DFT results

| formula | symmetry | method | remark | heat of formation [eV atom⁻¹] | lab value |
|---|---|---|---|---|---|
| ZrPtSSe3 | P3m1 | rVV10 | - | -0.9 | - |
| Nb4VC2N3 | P-6m2 | HSE06 | - | -0.8 | - |
| ZrNbMoCu | F-43m | MACE-MPA-0 (machine-learned potential) | - | 0.0 | - |
| Ti3VC2As2 | P3m1 | MS1 | doubtful: it includes the strain energy of another functional's geometry | -0.9 | - |
| Na2ZnSiS4 | I-4 | mBEEF | - | -1.1 | - |
| SnPb3CGe3 | P3m1 | AM05 | doubtful: it includes the strain energy of another functional's geometry | 0.7 | - |
| HfRh2Pt | P4/mmm | RPA@PBEsol | doubtful: it includes the strain energy of another functional's geometry | -0.9 | - |
| diindium trioxide (In2O3) | R3m | RPA@r2SCAN | - | -1.8 | In2O3 (Ia-3): formation enthalpy -925.8 kJ/mol, or -1.919 eV/atom (298 K, Kubaschewski thermochemical tables) |
| scandium sesquitelluride (Sc2Te3) | P-3m1 | HSE06+D3(BJ) | doubtful: it includes the strain energy of another functional's geometry | -1.4 | - |
| V2Mn3Si | R-3m | SevenNet-l3i5 (machine-learned potential) | - | -0.4 | - |
| Al3GaSe6 | Cm | LDA | - | -0.8 | - |
| La5LuIn2N2 | I4/mmm | SCAN+rVV10 | - | -1.1 | - |
| Cu2CdSnS2Te2 | C2 | PBEsol+D3(BJ) | doubtful: it includes the strain energy of another functional's geometry | -0.3 | - |
| Zn2GeO4 | Imma | SevenNet-l3i5+D3(BJ) (machine-learned potential) | - | -1.6 | - |
| RbLi2BiBr6 | R-3 | AM05 | - | -1.5 | - |
| MgSc3Ag2 | P4/mmm | TPSS | - | -0.2 | - |
| dehydroxylated pyrophyllite (Al2Si4O11) | - | HSE06+D3(BJ) | - | -3.0 | - |
| NiAgC4N4 | Cmcm | LDA | doubtful: it includes the strain energy of another functional's geometry | 0.5 | - |
| indium monoantimonide (InSb) | R-3m | RPA@r2SCAN | doubtful: it includes the strain energy of another functional's geometry | 0.0 | InSb (cubic, F-43m): formation enthalpy -30.5 kJ/mol (298 K) |
| cassiterite (tin(IV) oxide) | - | SevenNet-l3i5 (machine-learned potential) | - | -1.6 | formation enthalpy -580.7 kJ/mol (tetragonal, 298 K) |
| Mn3PtAs | P-4m2 | rev-vdW-DF2 | doubtful: it includes the strain energy of another functional's geometry | 0.3 | - |
| CuGaTeSe | Cc | PET-OMAD-S (machine-learned potential) | - | -0.3 | - |
| ZnTe | I4/m | r2SCAN+D3(BJ)-ATM | doubtful: it includes the strain energy of another functional's geometry | -0.4 | ZnTe (F-43m): formation enthalpy -117.57 kJ/mol |
| Li2InAlS4 | I-4 | LDA | - | -1.2 | - |